First-principles data

* CeIr2Sn2 (space group P4/nmm): PBEsol volume 21.0 Å³ per atom [expt.: volume = 20.33 Å³/atom (diffraction)]